Calculated properties

With r²SCAN, we obtain for RhIr4Al5 (P4/mmm) a real part of the dielectric constant at a wavelength of 633 nm of 1.7 and an imaginary part of the dielectric function at 633 nm of 15. Calculations on HfTiCu2Sn4 (P4mm) with r²SCAN yield a N(E_F) of 0.56 per eV per atom. With r²SCAN, we obtain for Sc2Ir12P7 (P-6) an average Bader volume of Sc of 10.3 Å³, an average Bader volume of Ir of 16.8 Å³ and an average Bader volume of P of 11.9 Å³. With r²SCAN, we obtain for LiIn (Fd3̄m, No. 227) a d_NN(Li–In) of 2.96 Å and a smallest lithium–lithium separation d_min of 2.96 Å. With r²SCAN, we obtain for Ag₃IrF₇ (Cm, No. 8) a number of 4d electrons per silver atom in filled states of 9.9, an occupied Ag 4d band centre relative to the VBM of -1.68 eV, a number of 5d electrons per iridium atom in filled states of 6.5, an occupied Ir 5d band centre relative to the VBM of -3.32 eV, a number of 2p electrons per fluorine atom in filled states of 5.6 and an occupied F 2p band centre relative to the VBM of -4.82 eV. With r2SCAN + SOC, we obtain for Ba3GeTe4 (Pmn21) a spin-splitting energy ΔE (VB) of 95 meV, a valence-band spin-splitting coefficient α of 0.96 eV Å and a spin-orbit-induced spin splitting in the conduction band of 0.00 meV. Calculations on La₃Ru₂Zn₉ (Immm, No. 71) with r²SCAN yield an unscreened plasma frequency of 3.16 eV, a v_F,rms of 3.45 ×10⁵ m/s, a λ × ρ_0 of 18.9 ×10⁻¹⁶ Ω m², a plasma frequency along the direction where it is lowest of 2.91 eV, a maximum plasma frequency of 3.50 eV and a resistivity scaling figure of merit ρλ for the best axis of 15.2 ×10⁻¹⁶ Ω m². With r2SCAN+U, we obtain for Sr₃Fe₂GeO₉ (P3̄m1, No. 164) a real part of the dielectric constant at a wavelength of 633 nm of 1.3 and an imaginary part of the dielectric function at 633 nm of 3.3. With r²SCAN, we obtain for V₂W₅ (C2/m, No. 12) a bulk modulus K of 284 GPa. With r²SCAN, we obtain for TaWIr₂ (Pmma, No. 51) a modulus of elasticity in shear of 153 GPa, a Young's modulus E of 397 GPa, a Poisson's ratio (μ) of 0.29, a crystal density of 20.2 g/cm³, a bulk modulus of elasticity of 322 GPa and an A^U of 0.76. With r²SCAN, we obtain for ZrFe₅B₂ (Immm, No. 71) an unscreened plasma frequency of 3.45 eV, a v_F,rms of 4.09 ×10⁵ m/s, a λ × ρ_0 of 18.1 ×10⁻¹⁶ Ω m², a plasma frequency along the direction where it is lowest of 3.22 eV, a maximum plasma frequency of 3.76 eV and a resistivity scaling figure of merit ρλ for the best axis of 16.0 ×10⁻¹⁶ Ω m². Calculations on CsBaAsS₄ (Pnma, No. 62) with r2SCAN+rVV10 yield a V/N of 29 Å3/atom. In experiments on it, the volume is 29.52 Å³/atom (220 K, diffraction). Calculations on TiNiIrGa (I4̄m2, No. 119) with r²SCAN yield an ε_2 at 3 eV excluding the intraband (Drude) term of 18 and an ε_2 at 5 eV excluding the intraband (Drude) term of 11. With r²SCAN, we obtain for MgTi3Rh4 (R-3m) a N(E_F) of 1.14 per eV per atom. Calculations on ZrCuInGa (Pmmm, No. 47) with r²SCAN yield a bulk modulus K of 111 GPa. With r²SCAN, we obtain for Li₃RaP₂ (C2/m, No. 12) a smallest phosphorus–phosphorus separation d_min of 2.28 Å, a d_NN(Li–P) of 2.53 Å, a smallest lithium–lithium separation d_min of 2.62 Å and a d_NN(Ra–P) of 3.28 Å. Calculations on BaAu4In6 (P-6m2) with r²SCAN yield a number of 5p electrons per barium atom in filled states of 5.9, a band center ε_5p − E_F of occupied Ba states of -14.10 eV, a number of 5d electrons per gold atom in filled states of 9.6, a band center ε_5d − E_F of occupied Au states of -5.02 eV, a number of 5s electrons per indium atom in filled states of 1.3 and a band center ε_5s − E_F of occupied In states of -5.41 eV. With r2SCAN+U, we obtain for Na₃Mn(BO₃)(PO₄) (P2₁/m, No. 11) a magnetization M of 0.0 μB per atom. With r²SCAN, we obtain for MgNb₃Ir₄ (P4/mmm, No. 123) an elastic constant C11 of 321 GPa, an elastic constant C12 of 161 GPa, an elastic constant C13 of 174 GPa, an elastic constant C33 of 310 GPa, an elastic constant C44 of 119 GPa and an elastic constant C66 of 71.0 GPa. Calculations on Sc8Ga2Si (C2/m) with r²SCAN yield an unscreened plasma frequency of 1.61 eV, a v_F,rms of 1.86 ×10⁵ m/s, a λ × ρ_0 of 38.6 ×10⁻¹⁶ Ω m², a plasma frequency along the direction where it is lowest of 1.43 eV, a maximum plasma frequency of 1.78 eV and a resistivity scaling figure of merit ρλ for the best axis of 32.7 ×10⁻¹⁶ Ω m². With r²SCAN, we obtain for Ni6SbSe2 (I4mm) a number of 4p electrons per selenium atom in filled states of 4.5 and a band center ε_4p − E_F of occupied Se states of -5.12 eV. Calculations on Cu₄AuAl (C2/m, No. 12) with r²SCAN yield a V/N of 13 Å3/atom. With r²SCAN, we obtain for LaMgCu₂Zn₂ (P3̄m1, No. 164) an average La Bader charge of 1.48 e, an average Mg Bader charge of 1.55 e, an average Cu Bader charge of -0.90 e and an average Zn Bader charge of -0.62 e. With r²SCAN, we obtain for Ba3Sc2ZrO9 (P-3m1) a V/N of 15 Å3/atom.